We ran r2SCAN on the neutral Pt(i) defect in RhPt2Zn4 intermetallic (I4/mmm, #139) (28 atoms/cell) and found that its density of states within about 0.4 eV of the Fermi energy is 0.257 states/eV per atom.

When KInIBr2 (P1) is calculated with PET-OMAD-S+D3(BJ) (machine-learned potential), the volume is 35.0 Å³ per atom.

When HfZr3GaSi (C2) is calculated with HISS, the density of states within about 0.4 eV of the Fermi energy is 0.550 states/eV per atom and the mixing energy relative to Zr4GaSi and Hf4GaSi in the I422 structure is 0.654 meV atom⁻¹.

When the neutral O(i) defect in stishovite (SiO2) (24 atoms/cell) is calculated with B3LYP, the calculated maximum bandgap in the neighbourhood of the Fermi energy is 8.081 eV and the calculated E_LUMO − E_HOMO is 8.081 eV. In the lab, undoped SiO2 (P42/mnm) shows an optical gap of 8.75 eV (single crystal, 290 K, optical absorption threshold).

When HfCo2B2 (I4/mmm) is calculated with r2SCAN, the a is 3.437 Å and the unit cell dimension c is 8.468 Å.

We ran r2SCAN on the Br(S) defect (next to 4 Cd) in ordered Cd0.8Zn0.2S (I-4, #82) (site fraction 1/15) and found that its a is 9.212 Å, its unit cell dimension c is 5.843 Å, its ⟨d_NN⟩ (dopant site, 4-fold coordination) is 2.855 Å and its volumetric strain based on volume per atom is 2.715 %.

When the (11-20) face of BaPdAg2 intermetallic (R-3m, #166) (d_slab = 9.3 Å) is calculated with TM, the density of states within about 0.2 eV of the Fermi energy is 0.521 states/eV per atom.

We ran r2SCAN on the (100) face of hafnium titanium carbide Hf2TiC2 (C2/m, #12) (d_slab = 9.5 Å) and found that its density of states within about 0.2 eV of the Fermi energy is 0.562 states/eV per atom.

We ran PBEsol on the (001) surface of HfFeGe (I4/mmm) (13.1 Å film) and found that its work function Φ is 3.36 eV.

We ran PBEsol on the (010) face of platinum nickel germanide Pt5NiGe3 (Amm2, #38) (d_slab = 17.3 Å) and found that its density of states within about 0.2 eV of the Fermi energy is 0.290 states/eV per atom.

We ran MACE-MPA-0 (machine-learned potential) on the scandium tungsten antimonide Sc6WSb2 (P-62m, #189) (remark: without LO-TO splitting) and found that its highest phonon wavenumber at q = 0 (without LO–TO splitting) is 215 cm-1.

We ran PET-OMat-S (machine-learned potential) on Zr2Ru3NiSiGe2 (Pm, #6) and found that its volume is 15.6 Å³ per atom.

When the (100) face of yttrium boride YB (Cmcm, #63) (d_slab = 3.5 Å) is calculated with r2SCAN, the calculated electronic band gap is 0.00 eV.

We ran PBEsol on a (111)-oriented α′-Ag3In surface (Pm-3m, #221) (d_slab = 4.8 Å) and found that its work function Φ is 4.44 eV.

When the (001) face of lanthanum tungsten nitride La2WN4 (Fddd, #70) (d_slab = 13.1 Å) is calculated with HSE06, the calculated minimum vertical band gap is 2.162 eV.

We ran SevenNet-0 (machine-learned potential) on Hf2CrB6 (P6/mmm) and found that its ΔE_f is -0.79 eV per atom.